Computed values

At the DFT-r2SCAN level, Ag2MnGeTe4 (I-42m) shows a heat of formation of -0.21 eV per atom.
According to DFT-r2SCAN, the (103) surface of HfTiIr (I4mm) has an E_surf of 2.02 J m⁻².
According to rev-vdW-DF2, Pr₂Ga intermetallic (Pnma, No. 62) has an average volume per atom of 28.2 Å^3/atom. Experiment gives it a volume of 28.10 Å³/atom (diffraction).
According to r²SCAN+rVV10, a (103)-oriented surface of Y₂O₂Se (I4/mmm, No. 139) has an E_vac − E_VBM of 4.31 eV.
According to r²SCAN+rVV10, Cu₂BeSiTe₄ (I4̄2m, No. 121) has a static dielectric constant ε_0 of 11.9.
At the DFT-r2SCAN level, Pd₆Cd₂B (palladium cadmium boride) (Fm3̄m, No. 225) shows a density of 10.74 g/cm³, a signed distance to the hull of all other phases (positive above) of -88 meV/atom, an atomization energy per atom of 4.09 eV per atom and a total density of states (TDOS) at E_F of 0.28 per eV per atom.
At the DFT-HSE06 level, Mg5TeSe4 (I-4m2) shows a calculated E_gap of 2.80 eV.
At the DFT-r2SCAN level, Zr3Tc2Zn (P4/mmm) shows a density of 8.22 g/cm³, a signed distance to the hull of all other phases (positive above) of 1 meV/atom, an atomization energy per atom of 5.60 eV per atom and a total density of states (TDOS) at E_F of 0.73 per eV per atom.